Simulation summary

Calculations on the (010) surface of PtIrGe2 (space group P21/m, No. 11) (3.7-Å-thick slab) with DFT-PBEsol yield a vacuum work function of 4.81 eV.
Calculations on a (110) film of HfPtNiIn (about 9 Å thick, with Sn for the outermost In) with rMS-RPBEl yield a vacuum work function of 4.12 eV.
With HSE12s, we obtain for the (100) surface of SnPd6Te2 (space group I4mm, No. 107) (4.0-Å-thick slab) a theoretical E_gap of 0.00 eV.
Calculations on the (10-10) surface of AlPdLu (space group P-62m, No. 189) (12.4-Å-thick slab) with DFT-PBEsol (remark: doubtful) yield a N(E) within ~0.2 eV of EF of 0.738 states/eV per atom.
Calculations on ordered Na2AlScTe1.5Se2.5 (space group Cm, No. 8) with DFT-PBEsol yield an E_form of -1.10 eV per atom.
With DFT (LDA), we obtain for AlLu2YN (space group P4/mmm, No. 123) a N(E) within ~0.4 eV of EF of 0.365 states/eV per atom.
Calculations on CrTa2S6 (space group C2/m, No. 12) with HSE06+D3(BJ) yield a N(E) within ~0.2 eV of EF of 0.213 states/eV per atom, a spin polarization near the Fermi level of -45.25 % and a largest on-site spin moment of 2.814 μ_B.
Calculations on a thin film exposing the (10-10) face of In2PdLa3Mg3 (thickness t ≈ 13 Å (ordered-cell indices)) with optB86b-vdW yield a vacuum work function of 3.21 eV.
Calculations on tin-site cadmium (CdSn) in Sn2Ni9W (space group P4/mmm, No. 123) (on 1 of 8 sublattice sites) with DFT-HSE06 yield a substitution energy of 0.67 eV.
With SevenNet-l3i5 (machine-learned potential), we obtain for germanium-site silicon (SiGe) (site 1 of 3) in orthorhombic BaGe2 (on 1 of 32 sublattice sites) a substitution energy of 0.34 eV.
Calculations on CaRu2S6 (space group P-31m) with SevenNet-0 (machine-learned potential) yield a C44 of 27.00 GPa, a largest normal-mode wavenumber at the simulation cell's Brillouin-zone center of 359.3 cm-1, a Poisson's ratio (Voigt–Reuss–Hill average) of 0.348, a speed of sound (longitudinal, polycrystalline) of 5.358 km/s, a transverse elastic wave velocity in the polycrystal of 2.588 km/s and a Debye characteristic temperature from elastic data of 325.0 K.
With TM, we obtain for Ag2LaMg (space group P63/mmc, No. 194) a theoretical E_gap of 0.00 eV.
With BEEF-vdW, we obtain for full-Heusler SnNi2Hf (space group Fm-3m, No. 225) a volume of 15.6 Å^3/atom. As measured, it has a volume of 15.19 Å³/atom (diffraction).
Calculations on the (010) surface of MoSi3C4 (space group Cm, No. 8) (7.7-Å-thick slab) with HISS yield a theoretical E_gap of 0.00 eV.
Calculations on titanium-site niobium (NbTi) in Pd9FeTi2 (space group P4/mmm, No. 123) (on 1 of 8 sublattice sites) with PET-OMat-S (machine-learned potential) yield a substitution energy of 0.92 eV.
With DFT-r2SCAN, we obtain for the (10-10) surface of CaMgPt2Al2 (space group P-3m1) (15.2 Å film) a mean nearest-neighbor separation of 2.637 angstrom, a geometric slab thickness excluding atomic radii of 13.76 angstrom and a minimum nearest-neighbour distance of 2.389 angstrom.